DFT results

Hf4RhZn (space group P4/mmm)
functional: optB86b-vdW
mean atomic volume: 18.9 Å³/atom

Fe3Rh (space group Pm-3m)
functional: r²SCAN
remark: not the ground state
mean atomic volume: 12.9 Å³/atom

AlGe2PdSr (space group I-4m2)
functional: PBEsol
mean atomic volume: 19.4 Å³/atom

AlGa2Ni2 (space group P-3m1)
functional: HSE06
mean atomic volume: 13.6 Å³/atom

Hf3TiSe5Te3 (space group P3m1), at 4 GPa
functional: r2SCAN+rVV10
mean atomic volume: 24.0 Å³/atom

MgS4SeZn4 (space group R3m)
functional: PBEsol
mean atomic volume: 20.5 Å³/atom

Cd2Se3Zn (space group Cc)
functional: PBEsol
mean atomic volume: 26.0 Å³/atom

wurtzite ZnS (space group P63mc), -1.6% uniaxial strain along [11-20]
functional: Stillinger-Weber (force field)
mean atomic volume: 19.7 Å³/atom
measured: unstrained ZnS (P63mc): volume 19.81 Å³/atom (diffraction)